Computed values

Experimentally, As1 Se3 Tl3 (R3m) has a volume of 28.50 Å³/atom (diffraction). As1 Se3 Tl3 in R3m was studied in DFT-PBEsol, where its volume equals 27.8 Å³ per atom. Within CHGNet 0.3.0 (machine-learned potential), Ga4 Mn1 in Im-3m is found to have a volume of 17.8 Å³ per atom.